First-principles data

PET-MAD-S 1.6 (machine-learned potential) gives Al₂As₃Ga₂Sb (R3m) a C44 of 32.63 GPa, a highest zone-center phonon frequency of the computed cell of 365.1 cm-1, a mixing energy relative to GaAlSb₂ and GaAlAs₂ in the R3m structure of 26.53 meV per atom, a Hill-averaged Poisson ratio of 0.248, a theoretical Vickers hardness (H_v, empirical model) of 5.592 GPa and a longitudinal sound velocity v_l (polycrystalline) of 4.904 km s⁻¹.

When Ni (Fm-3m) is measured, the C44 is 125 GPa (cubic, single crystal, 298 K), the ordered moment is 0.6 μB (for Ni, reduced to saturation at 0 K), the Poisson's ratio is 0.3 (fcc, 298 K), the longitudinal speed of sound is 6040 m/s (298 K), the transverse speed of sound is 3 km/s (approximate) and the Debye temperature is 375 K (fcc). DFT-PBE predicts that fcc nickel has a C44 of 127.4 GPa, a largest atomic spin magnetic moment of 0.648 Bohr magnetons, a Hill-averaged Poisson ratio of 0.293, a longitudinal sound velocity v_l (polycrystalline) of 5.991 km s⁻¹, a shear sound speed (polycrystalline) of 3.239 km s⁻¹ and a Θ_D (elastic) of 485.7 K.

MACE-MPA-0+D3(BJ) (machine-learned potential) predicts that AsIn₅P₂Sb₂ (R3m) has a C44 of 15.35 GPa, a Hill-averaged Poisson ratio of 0.347, a theoretical Vickers hardness (H_v, empirical model) of 2.744 GPa, a longitudinal sound velocity v_l (polycrystalline) of 3.818 km s⁻¹, a shear sound speed (polycrystalline) of 1.849 km s⁻¹ and a Θ_D (elastic) of 199.5 K.

In the lab, HgIn2Te4 (I-42m) shows a C44 of 21.4 GPa (defect stannite, single crystal, 77 K or room temperature, ultrasonic pulse superposition). DFT-PBEsol predicts that defect stannite HgIn₂Te₄ has a C44 of 18.30 GPa, a Hill-averaged Poisson ratio of 0.278, a longitudinal sound velocity v_l (polycrystalline) of 2.699 km s⁻¹, a shear sound speed (polycrystalline) of 1.496 km s⁻¹ and a Θ_D (elastic) of 152.9 K.

PET-OMAD-S (machine-learned potential) gives CHf₃N₂ (P-3m1) a C44 of 193.8 GPa and a Hill-averaged Poisson ratio of 0.231.

SevenNet-l3i5 (machine-learned potential) predicts that Si3C2Ge (I-4m2) (remark: doubtful: it relaxed to a cell whose proportions differ from the given one's by over 8%) has a C44 of 45.65 GPa.

MACE-MPA-0 (machine-learned potential) predicts that As₄In₅P (R3m) has a C44 of 18.92 GPa, a Hill-averaged Poisson ratio of 0.326 and a theoretical Vickers hardness (H_v, empirical model) of 3.311 GPa.

MACE-MPA-0 (machine-learned potential) predicts that BiMgN₄SbZn (I-4m2) has a C44 of 60.07 GPa and a highest zone-center phonon frequency of the computed cell of 426.3 cm-1.